Computed values

compound; space group; system; functional; remark; result; experiment
KNa2LaI6; R3; -; r²SCAN+D3(BJ); -; calculated band gap 3.6 eV; -
InAlTe2; R-3m, #166; -; MACE-MPA-0 (machine-learned potential); -; "elastic constant C44 22.08 GPa; Poisson's ratio (Hill average) 0.286; longitudinal speed of sound in a polycrystal 3.204 km/s; transverse speed of sound in a polycrystal 1.753 km/s; elastic Debye temperature 189.1 K"; -
RuCu4; I4/mmm, #139; -; PET-MAD-S 1.6 (machine-learned potential); -; "shear modulus (Hill average) 59.11 GPa; Young's modulus (Hill average) 158.1 GPa; elastic constant C11 226.1 GPa; elastic constant C12 151.7 GPa; elastic constant C13 129.2 GPa; elastic constant C33 193.6 GPa"; -
LaSF; P-6m2, #187; in the LaSeF lattice; HSE06; -; calculated band gap 2.7 eV; unstrained LaSF (P4/nmm): band gap 2.8 eV (optical absorption edge)
InGa3P3Sb; P3m1; -1.6% biaxial strain in the (11-20) plane; LDA; -; "energy relative to the unstrained cell 5.063 meV/atom; mean in-plane stress, positive in tension -2.299 GPa"; -
Pb3Zn3Te4Se2; P1, #1; -; HSE06; -; calculated band gap 1.0 eV; -
Ba2AuAs; Fm-3m, #225; in the Ba2AuSb lattice; PET-OMat-S (machine-learned potential); without LO-TO splitting; highest zone-center phonon 76 cm⁻¹; -
NbVMo2; Imm2, #44; -; HSE12s; -; calculated band gap 0.0 eV; -